Computed values

Experimentally, Ti (P63/mmc) has a volume of 17.66 Å³/atom (diffraction). Calculations on alpha-titanium (space group P63/mmc) with MEAM (force field) yield a volume per atom of 17.6 A^3/atom. Calculations on InAl2N3 (space group Immm) (at the lattice parameters of GaAl2N3) with PBE+D3(BJ) yield a computed band gap of 3.07 eV. Calculations on SnZr2WS8 (space group P3m1) with optB88-vdW yield a ΔEf of -1.18 eV atom⁻¹. With DFT-PBEsol, we obtain for In3GaP3As (space group Pmm2) (-1.2% (001) biaxial strain) a volume per atom of 24.3 A^3/atom. Calculations on MgAuP (space group P-62m) with DFT-PBE yield a ρ of 7.878 g/cm³, a nearest-neighbor distance averaged over all atoms of 2.600 Å, an a-axis length of 6.863 Å, a lattice constant c of 3.910 Å and an avg. NN distance at the Au site (4 neighbors) of 2.616 Å. With DFT-PBE, we obtain for cubic dipotassium hexabromorhenate (+2% (111) biaxial strain) (remark: not the ground state) a maximum site-projected spin moment of 1.940 Bohr magnetons, a strain energy of 1.529 meV/atom and an avg. in-plane stress (+ = tension) of 0.342 GPa. Calculations on Cr2CN (space group P4/mmm) (external pressure of 8 GPa) with DFT-PBEsol yield an a-axis length of 2.834 Å, a lattice constant c of 4.024 Å, a ρ of 6.680 g/cm³, a nearest-neighbor distance averaged over all atoms of 2.004 Å and an avg. NN distance at the Cr site (6 neighbors) of 2.007 Å. With rigid-ion Morse (force field), we obtain for Mg2Zn3O5 (space group R3m) a c44 of 29.95 GPa, a Voigt-Reuss-Hill Poisson ratio ν_VRH of 0.385, a polycrystalline longitudinal sound velocity of 6.364 km s⁻¹, a polycrystalline shear wave velocity of 2.753 km s⁻¹ and a θD from the mean sound velocity of 406.4 K. Calculations on a two-dimensional crystal of SnSSe (-0.8% in-plane biaxial strain) with hybrid DFT (HSE06) yield a computed band gap of 1.67 eV. Calculations on SnGeTi2O8 (space group P3) (external pressure of 1.5 GPa) with DFT-PBEsol (remark: doubtful) yield a hole effective mass (harmonic mean over directions) of 3.240 m₀. Calculations on Ba2BiTaO6 (space group R-3) (-1% biaxial strain in the (0001) plane) with PET-MAD-S 1.6 (machine-learned potential) yield a strain energy of 2.258 meV/atom and an avg. in-plane stress (+ = tension) of -2.297 GPa. Calculations on CrW3C2N2 (space group Fmm2) ((001) in-plane biaxial strain of +2.4%, no out-of-plane cell relaxation) with DFT-PBE yield a DOS within ~0.2 eV of EF of 0.432 states/eV per atom, a strain energy of 32.62 meV/atom and an avg. in-plane stress (+ = tension) of 20.73 GPa. Calculations on B2NP (space group R3m) (+2% biaxial strain in the (0001) plane) with PET-MAD-S 1.6 (machine-learned potential) yield a volume per atom of 9.1 A^3/atom. With r2SCAN+rVV10, we obtain for GaB5N5P (space group P3m1) a volume per atom of 9.3 A^3/atom. With PET-MAD-S 1.6 (machine-learned potential), we obtain for Sc2InAl3N6 (space group Amm2) a volume per atom of 10.1 A^3/atom. With DFT (r2SCAN), we obtain for Rb4Pd3Ni3S8 (space group C2) (+2% (001) biaxial strain) a strain energy of 2.264 meV/atom and an avg. in-plane stress (+ = tension) of 0.742 GPa.